compound; symmetry; system; functional; remark; result; measured
Ca2FeTaO6; P4/mmm; -; GGA-PBEsol; -; "density of states within about 0.2 eV of the Fermi level 0.274 states/eV per atom; spin polarisation near the Fermi level -44.10 %; largest spin moment on one atom 3.039 μB"; -
AuAlI4; R-3m; -; r²SCAN; -; density of states within about 0.2 eV of the Fermi level 0.874 states/eV per atom; -
Mn (manganese); Fm-3m; -; SCAN; -; "density of states within about 0.2 eV of the Fermi level 1.260 states/eV per atom; mean Fermi velocity 4.352 10⁵ m/s"; -
TiCo; Pm-3m; -; GGA-PBEsol; not the ground state; "density of states within about 0.2 eV of the Fermi level 1.066 states/eV per atom; mean Fermi velocity 3.224 10⁵ m/s; spin polarisation near the Fermi level 16.32 %; elastic constant C11 228.0 GPa; elastic constant C12 150.8 GPa; elastic constant C44 64.73 GPa"; C11 203 GPa (rectangular parallelepiped resonance), C12 129 GPa (rectangular parallelepiped resonance), C44 68 GPa (rectangular parallelepiped resonance)
W2PtNi; Pmmm; -; GGA-PBEsol; -; "density of states within about 0.2 eV of the Fermi level 0.747 states/eV per atom; mean Fermi velocity 3.624 10⁵ m/s"; -
NiCu; P-6m2; -; GGA-PBEsol; doubtful; density of states within about 0.2 eV of the Fermi level 0.839 states/eV per atom; -
TaVN2; P-6m2; constrained to the TaNbN2 lattice; GGA-PBE; doubtful; density of states within about 0.2 eV of the Fermi level 0.086 states/eV per atom; -
delta-WN; P-6m2; -2.25% biaxial strain in the (0001) plane, other dimensions held; DFT-LDA; -; "density of states within about 0.2 eV of the Fermi level 0.459 states/eV per atom; mean Fermi velocity 7.768 10⁵ m/s; energy relative to the unstrained cell 30.02 meV/atom; mean in-plane stress, positive in tension -22.88 GPa"; -
WPtS4; P2/m; -; r2SCAN+rVV10; -; density of states within about 0.2 eV of the Fermi level 0.426 states/eV per atom; -
In2AsSb; R-3m; -; revPBE+D3(BJ); -; "density of states within about 0.2 eV of the Fermi level 0.543 states/eV per atom; mean Fermi velocity 7.823 10⁵ m/s"; -
LiTlIn2C2; P-6m2; -; r²SCAN; -; "density of states within about 0.2 eV of the Fermi level 0.246 states/eV per atom; shear modulus (Hill average) 14.10 GPa; Young's modulus (Hill average) 37.45 GPa; elastic constant C11 69.46 GPa; elastic constant C12 35.49 GPa; elastic constant C13 20.32 GPa"; -
TaNbAsP; Imm2; +1.6% strain along the [010] axis, no transverse cell relaxation; WC; -; "density of states within about 0.2 eV of the Fermi level 0.153 states/eV per atom; mean Fermi velocity 3.434 10⁵ m/s"; -
NiMo; Pm-3m; constrained to the NiFe lattice; r²SCAN; -; "density of states within about 0.2 eV of the Fermi level 1.233 states/eV per atom; mean Fermi velocity 3.994 10⁵ m/s; largest spin moment on one atom 0.003 μB"; -
Y2Co2AlAs; P4mm; constrained to the La2Co2AlAs lattice; GGA-PBE; -; "density of states within about 0.2 eV of the Fermi level 0.868 states/eV per atom; spin polarisation near the Fermi level 18.57 %; largest spin moment on one atom 0.610 μB"; -
Ni3Cu4; C2/m; +1.5% [010] uniaxial strain; GGA-PBE; doubtful; "density of states within about 0.2 eV of the Fermi level 0.829 states/eV per atom; spin polarisation near the Fermi level -23.10 %"; -
SiC (silicon carbide); P6_3/mmc; -; GGA-PBEsol; -; "density of states within about 0.2 eV of the Fermi level 0.116 states/eV per atom; energy relative to the P63mc structure 712.3 meV/atom"; -
SnGe; P3m1; -; rSCAN; -; "density of states within about 0.2 eV of the Fermi level 0.477 states/eV per atom; mean Fermi velocity 10.06 10⁵ m/s"; -
V2Cl; C222; -; revPBE; -; "density of states within about 0.2 eV of the Fermi level 1.008 states/eV per atom; mean Fermi velocity 2.313 10⁵ m/s"; -
CuNi3; Pm-3m; -; revPBE; doubtful; "density of states within about 0.2 eV of the Fermi level 1.173 states/eV per atom; spin polarisation near the Fermi level -62.87 %"; -
MnCoNi6; P4/mmm; -; PW91; -; "density of states within about 0.2 eV of the Fermi level 1.162 states/eV per atom; spin polarisation near the Fermi level -60.14 %; largest spin moment on one atom 3.127 μB"; -
Hf2TiRuN4; Pmmm; at 2 GPa; GGA-PBE; -; density of states within about 0.2 eV of the Fermi level 0.478 states/eV per atom; -
PtCu2; C2/m; on the lattice of PtNi2; DFT-LDA; -; density of states within about 0.2 eV of the Fermi level 0.445 states/eV per atom; -
AgGaSeTe; Cm; -; DFT-LDA; -; "density of states within about 0.2 eV of the Fermi level 0.403 states/eV per atom; mean Fermi velocity 6.911 10⁵ m/s"; -
Fe (iron); Fm-3m; -; GGA-PBEsol; doubtful; "density of states within about 0.2 eV of the Fermi level 1.629 states/eV per atom; mean Fermi velocity 3.750 10⁵ m/s; shear modulus (Hill average) 190.1 GPa; Young's modulus (Hill average) 476.2 GPa; elastic constant C11 473.3 GPa; elastic constant C12 244.3 GPa"; "Fe (Im-3m): Young's modulus 210 GPa (welded); Fe (α, Im-3m): shear modulus 81.4 GPa"
Nb3VWC5; R3m; -; AM05; -; density of states within about 0.2 eV of the Fermi level 0.456 states/eV per atom; -
CrMoN2; Cm; -; GGA-PBEsol; -; "density of states within about 0.2 eV of the Fermi level 0.531 states/eV per atom; mean Fermi velocity 3.961 10⁵ m/s"; -
MoPAs; Cmc2_1; -; r²SCAN; -; density of states within about 0.2 eV of the Fermi level 0.159 states/eV per atom; -
CrAu4; I4/m; +1% [100] uniaxial strain; r²SCAN; -; "density of states within about 0.2 eV of the Fermi level 0.387 states/eV per atom; spin polarisation near the Fermi level 20.65 %; largest spin moment on one atom 3.898 μB"; unstrained CrAu4 (Au4X structure, I4/m): ordered moment 3.2 μB (for Cr, literature magnetic measurement)
FeB-type titanium monosilicide; -; +1.2% [100]/[010] shear strain; GGA-PBE; -; "density of states within about 0.2 eV of the Fermi level 0.315 states/eV per atom; energy relative to the unstrained cell 0.985 meV/atom; shear stress 1.762 GPa"; -
Ti2NbVSi4; Pmmm; under biaxial strain of +1.5% in the (001) plane; GGA-PBEsol; -; "density of states within about 0.2 eV of the Fermi level 0.578 states/eV per atom; energy relative to the unstrained cell 3.379 meV/atom; mean in-plane stress, positive in tension 2.572 GPa"; -
TaW2; Fmmm; -; GGA-PBE; -; "density of states within about 0.2 eV of the Fermi level 0.456 states/eV per atom; mean Fermi velocity 7.474 10⁵ m/s"; -
Hf3CoPd2Ge3; Amm2; +2.25% [010]/[100] shear strain; r²SCAN; -; density of states within about 0.2 eV of the Fermi level 0.553 states/eV per atom; -